Cu2ZrAs2 (P-3m1)
functional: PBEsol
volume: 17 A^3/atom

iridium copper zinc silicide IrCuZn₄Si₂ (P-6m2)
functional: r2SCAN
volume: 14 A^3/atom

CsFr₂I₃Cl₆ (C2/m)
functional: r2SCAN+D4
volume: 36 A^3/atom

cesium sodium bismuth bromide CsNa₂BiBr₆ (R3), -2.4% biaxial strain parallel to (0001)
functional: PET-OMat-S (machine-learned potential)
volume: 36 A^3/atom

δ′-NbN, pressure: 5 GPa
functional: r2SCAN
volume: 11 A^3/atom
experiment: NbN (P63/mmc) at ambient pressure: volume 10.55 Å³/atom (diffraction)

yttrium molybdenum oxide Y₆MoO₁₂ (R-3)
functional: PET-MAD-S 1.6 (machine-learned potential)
volume: 13 A^3/atom

ScTi5 (P-62m)
functional: LAK
volume: 19 A^3/atom

RbHS (Cmcm)
functional: r2SCAN-L
volume: 25 A^3/atom

rubidium lithium tungsten oxide RbLiWO₄ (I-4)
functional: r2SCAN0
volume: 18 A^3/atom

Y-Ag-Au-In compound Y₃AgAuIn (I4/mmm)
functional: HSEsol
volume: 24 A^3/atom

Ga₃NPAs (P3m1), pressure: 5 GPa
functional: PBEsol
volume: 17 A^3/atom

MgIn2GeN4 (I-42m)
functional: PET-MAD-S 1.6 (machine-learned potential)
volume: 14 A^3/atom

Li2CaBr4 (C2/m)
functional: rev-vdW-DF2
volume: 28 A^3/atom

SbF₃ (Ama2)
functional: PET-OMAD-S+D3(BJ) (machine-learned potential)
volume: 15 A^3/atom
experiment: volume 16.76 Å³/atom (diffraction)

MoHf₂CN₂ (Imm2)
functional: r2SCAN
volume: 11 A^3/atom

tetragonal YNbO4 (I41/a)
functional: PET-MAD-S 1.6 (machine-learned potential)
volume: 12 A^3/atom
experiment: YNbO4 (C2/c): volume 12.22 Å³/atom (diffraction)